Calculated properties

GGA-PBE predicts that yttrium nickel borocarbide (I4/mmm) has a V/N of 10.9 Å^3/atom. GFN1-xTB (tight binding) predicts that NbS₇SeW₃ (Pm) (+1% (001) biaxial strain) has a V/N of 17.3 Å^3/atom. GGA-PBEsol gives AlAsB₂P₂ (P3m1) (uniaxial strain ∥ [0001]: +1.2%) a V/N of 15.1 Å^3/atom. GGA-PBE gives ordered Na₀.₅Li₀.₅I₃O₈ (P-4) (+1.6% (100) biaxial strain) (remark: doubtful: the cells may differ in a second way, such as a distortion that only some of them made, so their differences needn't come from the stated change) a hole effective mass m_h* harmonically averaged over directions of 4.466 m₀, an energy relative to the unstrained structure of -0.689 meV atom⁻¹ and a direction-averaged in-plane stress σ_ip (positive for tension) of 0.245 GPa. GGA-PBEsol gives Co₃NiSi₄ (R3) (uniaxial strain ∥ [1-100]: -1.5%) a V/N of 10.6 Å^3/atom. HSE06 hybrid DFT gives a 2D sheet of HfSSe (keeping the PtSSe lattice) an IP of 6.08 eV. PET-OMat-S (machine-learned potential) predicts that Mn₅Si₃ (P6₃/mcm) (+3% (0001) biaxial strain) has a V/N of 12.5 Å^3/atom. In the lab, unstrained Mn5Si3 (P63/mcm) shows a volume of 12.44 Å³/atom (diffraction). PBE+D3(BJ) predicts that NaH (Fm-3m) (+1.2% uniaxial strain along [001]) has a V/N of 13.3 Å^3/atom. In experiments on unstrained NaH (Fm-3m), the volume is 14.53 Å³/atom (diffraction). MACE-MPA-0 (machine-learned potential) gives N₈Si₅Zr (R-3m) a V/N of 9.4 Å^3/atom. GGA-PBE predicts that AgCuZn₂ (P4/mmm) (uniaxial strain ∥ [110]: +1.5%) has a cell length a of 3.048 Å, a c of 6.314 Å, a crystallographic density D_x of 8.556 g/cc, an average nearest-neighbor distance of 2.618 Å, a min. Zn–1NN distance of 2.568 Å and a maximum first-shell Zn–neighbour separation r_max of 3.048 Å. rev-vdW-DF2 predicts that RuO4 (C2/c) has a V/N of 15.3 Å^3/atom. DFT-LDA gives a 2D sheet of SSe₃SnTi (uniaxial strain of -2% parallel to the shortest primitive vector) a uniaxial stress (tension positive) of -1.485 N/m. SevenNet-l3i5+D3(BJ) (machine-learned potential) predicts that NaLiTaNbO6 (R3) (remark: without LO-TO splitting) has a highest Γ-point phonon frequency of 767 cm⁻¹. r2SCAN meta-GGA gives CErRh₃ (Pm-3m) (remark: without LO-TO splitting) a highest Γ-point phonon frequency of 332 cm⁻¹. PET-OMat-S (machine-learned potential) predicts that Au₇Fe (I4/mmm) (uniaxial strain ∥ [110]: -1%) has a V/N of 17.4 Å^3/atom. DFT-LDA predicts that a 2D sheet of ordered In₀.₅Ga₀.₅Se (remark: doubtful) has an IP of 5.98 eV. GGA-PBE gives ordered Zr₁.₅Ti₁.₅InC (P-4m2) (+2.25% (001) biaxial strain) a DOS within ~0.2 eV of E_F of 0.735 states/eV per atom, an energy relative to the unstrained structure of 14.22 meV atom⁻¹ and a direction-averaged in-plane stress σ_ip (positive for tension) of 6.169 GPa. GGA-PBEsol predicts that InGaAl2Sb4 (Pmm2) has an effective mass of electrons of 0.12 m₀. optB88-vdW gives ZrRuN2 (R-3m) (-3% uniaxial strain along [11-20]) a V/N of 10.6 Å^3/atom. GGA-PBEsol gives FeLi₂P₂Te₆ (P312) a crystallographic density D_x of 5.386 g/cc, an average nearest-neighbor distance of 2.538 Å, a cell length a of 6.722 Å, a c of 7.069 Å and an average first-shell bond length around the Te site of 2.510 Å. PBE+U predicts that B₃FeLi₃O₇ (P-1) has a largest on-site spin moment of 3.740 μB. GGA-PBE predicts that CNbSSc (R3m) (remark: doubtful: it includes the strain energy of another functional's geometry) has a formation energy from the elements of -1.05 eV per atom. r2SCAN meta-GGA predicts that MoPt₂Ta (Pmm2) has a DOS within ~0.2 eV of E_F of 0.440 states/eV per atom and an avg. Fermi velocity v_F of 5.506 10⁵ m/s. GGA-PBEsol gives N₆Nb₄RuV (P3m1) a formation energy from the elements of -0.90 eV per atom. PBE+U predicts that CaO₈Si₂V₂ (P-3c1) has a V/N of 14.3 Å^3/atom. GGA-PBEsol predicts that Cl₃PY₂ (P4/mmm) (uniaxial strain ∥ [110]: +3%) has a cell length a of 5.521 Å, a c of 5.227 Å, a crystallographic density D_x of 3.288 g/cc, an average nearest-neighbor distance of 2.662 Å, a min. Y–1NN distance of 2.613 Å and a maximum first-shell Y–neighbour separation r_max of 2.760 Å. GGA-PBE gives ordered CGe₀.₆Si₀.₄ (Cm) a V/N of 11.8 Å^3/atom. rev-vdW-DF2 predicts that C₅Ge₃Hf₄Pb₄ (P3m1) has a DOS within ~0.4 eV of E_F of 0.434 states/eV per atom. r2SCAN meta-GGA predicts that Mo₂S₁₀Sn₂Zr (P-3m1) has a magnetic moment per atom of 0.02 Bohr magnetons per atom. GGA-PBEsol predicts that spinel Y2CdS4 (Fd-3m) (-1.5% biaxial strain in the (001) plane) (remark: doubtful) has an ε_s of 14.3. rev-vdW-DF2 predicts that BiO₃Ru (P4mm) has a crystallographic density D_x of 9.261 g/cc, an average nearest-neighbor distance of 2.073 Å, a cell length a of 4.067 Å, a c of 3.881 Å and an avg. NN distance at the Ru site (5 neighbors) of 2.010 Å. PBE+D3(BJ) gives zincblende copper(I) chloride (F-43m) (+1.5% equibiaxial strain in (110), other strain components zero) an energy relative to the unstrained structure of 2.482 meV atom⁻¹ and a direction-averaged in-plane stress σ_ip (positive for tension) of 1.691 GPa.